GeS (space group P63mc), sheet, 3 layers | rev-vdW-DF2 (remark: doubtful) | E_vac − E_CBM: 5.9 eV; vs observed: GeS (Pnma): electron affinity = 4.11 eV (photoemission ionisation energy minus band gap)